Calculated properties

the study of doping limits (r2SCAN, against HSE06's band edges) gives h-BaTiO3 an n-type doping limit (E_CBM − EF) of -0.85 eV, a p-type doping limit relative to the valence band maximum of 1.35 eV and a lower of the n-type and p-type doping limits of -0.85 eV.

r2SCAN predicts that Ti2Pd3 (space group Cmcm) has an E_f of -0.62 eV per atom.

r2SCAN gives the (112) face of UFeIr2 (space group P4/mmm) a surface energy σ of 2.15 J m⁻².

r2SCAN predicts that kagome-staircase Ni3V2O8 has a bulk modulus B of 146 GPa. Measurements on Ni3V2O8 (Cmce) find a bulk modulus of 143 GPa (powder, high-pressure X-ray diffraction to 7.6 GPa).

HSE06+D3 predicts that Bi14Te13S8 (space group R3) has a magnetization M of 0.00 μB/atom.

r2SCAN gives the (001) face of MgPt5As (space group P4/mmm) an O adsorption energy (r2SCAN) of 1.725 eV, an E_ads of OOH (r2SCAN) of 3.99 eV and a ΔE(O*) − ΔE(OOH*) computed with r2SCAN of -2.26 eV.

PBEsol gives Sc2WC2 (space group C2/c) a bulk modulus B of 160 GPa.

r2SCAN gives La2AlN3 (space group C2/c) a magnetization M of 0.00 μB/atom.

r2SCAN predicts that BaCo2Si2 (space group I4/mmm) has an rms electron velocity at the Fermi level of 4.72 10⁵ m/s, a plasma frequency along the a axis of 2.70 eV, a plasma frequency for light polarized along b of 2.70 eV and a plasma energy along the c direction of 3.58 eV.

r2SCAN+rVV10 gives CaLa2Te4 (space group I-42d) an E_f of -1.88 eV per atom.

HSE06 predicts that tetragonal Cu2S has a calculated electronic band gap of 1.78 eV. Measurements on Cu2S (chalcocite, orthorhombic) find a band gap of 1.2 eV (direct).

r2SCAN gives the (10-2) face of Ni2V4O9 (space group P-1) a WF of 4.39 eV.